compound & symmetry & case & theory & remark & result & lab value \\
\hline
MoCrN$_{2}$ & P6$_{3}$/mmc & - & DFT-PBEsol & - & volume per atom 8.8 A^3/atom & - \\
titanium disulfide & - & 2D sheet & DFT (LDA) & - & E$_{vac}$ − E$_{F}$ 5.98 eV & - \\
ordered Mo$_{0.5}$W$_{0.5}$N & P-3m1 & 1/1 superlattice & AM05 & - & density of states within about 0.4 eV of the Fermi energy 0.460 states/eV per atom & - \\
WTe2 & - & sheet, two layers, parallel, Te over W & SCAN & doubtful & valence band maximum below the vacuum level 4.78 eV & - \\
Ga2AlBN2As2 & Pm & 1 + 1 superlattice & SevenNet-l3i5 (machine-learned potential) & - & polycrystalline shear modulus in the Voigt-Reuss-Hill approximation 25.62 GPa; Young's modulus E in the Hill approximation 68.86 GPa & - \\
ordered In$_{0.5}$Ga$_{0.5}$Se & - & 2D sheet, bilayer, 180° twist, Se above a hollow site & r2SCAN+rVV10 & doubtful & E$_{vac}$ − E$_{CBM}$ 4.69 eV & - \\
zinc-blende AlP & F-43m & - & PBE+D3 & - & electron band mass 0.32 mₑ & - \\
WNbS$_{2}$Se$_{2}$ & Pm & - & DFT-r2SCAN & doubtful: it includes the strain energy of another functional's geometry & E$_{form}$ -0.94 eV/atom & - \\
CsLaHfZrO6 & Amm2 & 2 + 2 superlattice & MACE-MPA-0+D3(BJ) (machine-learned potential) & - & E$_{form}$ -3.39 eV/atom & - \\
Al$_{4}$Ni$_{3}$CoSi$_{4}$ & Cm & 2/2 superlattice & DFT (LDA) & - & Si–neighbour distance averaged over the 4 closest atoms 2.306 Å; Al–neighbour distance averaged over the 4 closest atoms 2.413 Å & - \\
molybdenum & - & - & DFT-PBE & - & volume per atom 15.8 A^3/atom & volume 15.58 Å³/atom (diffraction) \\
Zn$_{2}$Cd$_{4}$Se$_{3}$S$_{3}$ & Pm & 1/1 superlattice & DFT-PBEsol & - & density 5.159 g/cm3; mean nearest-neighbour (NN) spacing 2.465 Å; a-axis lattice constant 7.088 Å; lattice constant b 4.096 Å; lattice parameter c 10.13 Å; β (conventional cell) 90.01 ° & - \\
A15 Nb$_{3}$Sb & - & - & DFT-PBEsol & - & computed electronic band gap 0.00 eV & band gap 0 eV (A15, a metal, no gap) \\
ZnMgHg$_{2}$Se$_{2}$Te$_{2}$ & Pmm2 & 1/1 superlattice & PBE+D3(BJ) & doubtful: it includes the strain energy of another functional's geometry & E$_{form}$ -0.40 eV/atom & - \\
titanium orthosilicate & Cmmm & - & DFT-PBE & - & electron band mass 0.83 mₑ & - \\
bismuth telluride & - & 2D sheet, bilayer, parallel stacking, Te over Bi & PBE+D3(BJ) & - & valence band maximum below the vacuum level 5.01 eV & - \\
BaSrZr2O6 & Fm-3m & - & HSE06@PBE & - & computed electronic band gap 5.14 eV & - \\
PtAg2Au2 & P2/c & 2 + 2 superlattice & PET-OMat-S (machine-learned potential) & - & bulk modulus B$_{0}$ 132 GPa & - \\
Mo$_{2}$TaTi & C2/m & - & MACE-MPA-0 (machine-learned potential) & - & polycrystalline shear modulus in the Voigt-Reuss-Hill approximation 68.14 GPa; Young's modulus E in the Hill approximation 184.8 GPa; highest phonon frequency at q = 0 for the cell used in the calculation 229.6 cm-1 & - \\
A15 PtMo$_{3}$ & - & - & PET-MAD-S 1.6 (machine-learned potential) & - & E$_{form}$ -0.11 eV/atom & - \\
HfTiTa2N4 & Pmm2 & 1 + 1 superlattice & DFT-PBE & - & Ti–neighbour distance averaged over the 6 closest atoms 2.212 Å & - \\
tungsten sulfoselenide & P-6m2 & 4/4 superlattice & DFT (LDA) & - & volume per atom 18.2 A^3/atom & - \\
GaInScN$_{3}$ & Cm & - & DFT-PBE & - & electron band mass 0.20 mₑ & - \\
monoclinic Cd$_3$ZnTeSSe$_2$ & Pm, #6 & 2:2 superlattice & DFT-PBEsol & doubtful: the cells may differ in a second way, such as a distortion that only some of them made, so their differences needn't come from the stated change & mean nearest-neighbour (NN) spacing 2.522 Å & - \\